Simulation summary

revPBE predicts that rocksalt thallium monobromide has a calculated electronic band gap of 2.12 eV. Experiment gives TlBr (Pm-3m) a band gap of 2.68 eV.

PBEsol predicts that ferroelectric lithium metatantalate ((112̄0) in-plane biaxial strain of -1.2%) has a calculated electronic band gap of 3.74 eV. Measurements on unstrained LiTaO3 (R3c) find a band gap of 4.7 eV.

WC gives NbAl (P4/mmm) a calculated electronic band gap of 0.00 eV.

r²SCAN predicts that NbTi2Mo3N6 (P3m1) (at 5 GPa) has a calculated electronic band gap of 0.00 eV.

PBE predicts that CdB₂HfO₆ (R3̄) ((0001) in-plane biaxial strain of +1.6%) has a calculated electronic band gap of 3.89 eV.

PBE0 gives MgMnTe₂ (P3m1) (lattice fixed to that of MgZnTe₂) a calculated electronic band gap of 2.86 eV.

PBE predicts that Nb2W2S5TeSe2 (Pm) has a calculated electronic band gap of 0.00 eV.

PBE gives a 2D form of gallium(III) iodide (GaI₃) (lattice fixed to that of InI₃) a calculated electronic band gap of 1.52 eV.

PBEsol gives InB₄N₅ (R3m) a calculated electronic band gap of 0.00 eV.

LDA gives orthorhombic TiNiSi (Pnma) ((100) in-plane biaxial strain of +1.5%) a calculated electronic band gap of 0.00 eV.

HSE06@PBE predicts that Ge₃SiO₈ (P2/m) has a calculated electronic band gap of 3.68 eV.

GW (G0W0 from PBE) predicts that Li3N (P6/mmm) (+1.5% biaxial strain in the (10-10) plane) has a calculated electronic band gap of 1.70 eV. Experimentally, unstrained Li3N (P6/mmm) has a band gap of 2.2 eV (300 K).

PBEsol gives ZrTiInC (P6̄m2) a calculated electronic band gap of 0.00 eV.

PBE predicts that CsK₃Cl₄ (Pm3̄m) ((001) in-plane biaxial strain of +1.6%) has a calculated electronic band gap of 4.48 eV.

optB86b-vdW gives Al₄PAs₂Sb (Cm) (lattice fixed to that of Ga₄PAs₂Sb) a calculated electronic band gap of 0.97 eV.

PBE+D3(BJ) gives sapphire (aluminum(III) oxide) a calculated electronic band gap of 6.18 eV. In the lab, Al2O3 (R-3c) shows a band gap of 8.7 eV (hR10, ceramic, >99% purity).

GW (G0W0 from PBE) gives W₂SSe₃ (P3m1) (+1% strain along [11̄00], no Poisson relaxation) a calculated electronic band gap of 1.19 eV.

HSE06@PBE gives Be₂ZnCdO₄ (Pm) (under uniaxial strain of -1% in the [100] direction) a calculated electronic band gap of 3.01 eV.

r²SCAN gives NbPtTe₄ (P2/m) (pressurized to 4.5 GPa) a calculated electronic band gap of 0.00 eV.

r²SCAN gives Au₃Ag₂Sn (C2/m) ((001) in-plane biaxial strain of -1%) a calculated electronic band gap of 0.00 eV.

RPBE predicts that In₄Al₂P₃As₃ (P3m1) has a calculated electronic band gap of 0.62 eV.

PBEsol gives SiO2 (I41/amd) (+4.5% biaxial strain in the (100) plane) a calculated electronic band gap of 5.16 eV. When unstrained SiO2 (phase not stated) is measured, the band gap is 8.8 eV.

PBEsol gives InSc₃O₆ (R3̄) a calculated electronic band gap of 3.88 eV.

WC predicts that silver sesquioxide (Ag₂O₃) (Fdd2) (under uniaxial strain of +2.4% in the [001] direction) has a calculated electronic band gap of 0.36 eV.

revTPSS gives HfSi₃O₈ (Cmmm) a calculated electronic band gap of 3.43 eV.

PBEsol predicts that ZrTa₂ (Fd3̄m) has a calculated electronic band gap of 0.00 eV.

r²SCAN+rVV10 gives MoReS₄ (P6̄m2) (pressurized to 2 GPa) a calculated electronic band gap of 0.00 eV.

HSE06@PBE predicts that a 2D form of Sb₄Se₃Te₃ (+0.75% uniaxial strain along the shortest lattice vector) has a calculated electronic band gap of 0.92 eV.

PBE+D3(BJ) predicts that Hf₄S₂Se₃Te₃ (P3m1) (under uniaxial strain of +2% in the [11̄00] direction) has a calculated electronic band gap of 0.00 eV.

r²SCAN gives W₃MoO₁₂ (P4/mmm) ((110) in-plane biaxial strain of -2.4%) a calculated electronic band gap of 0.48 eV.

PBEsol gives 15R-carborundum a calculated electronic band gap of 1.84 eV. Measurements on it find a band gap of 3.0 eV (15R, indirect).

HSE06@PBE gives B1 strontium monoselenide a calculated electronic band gap of 3.16 eV. Experiment gives it a band gap of 3.81 eV (NaCl type, single crystal, 2 K, indirect, X conduction band to Gamma valence band).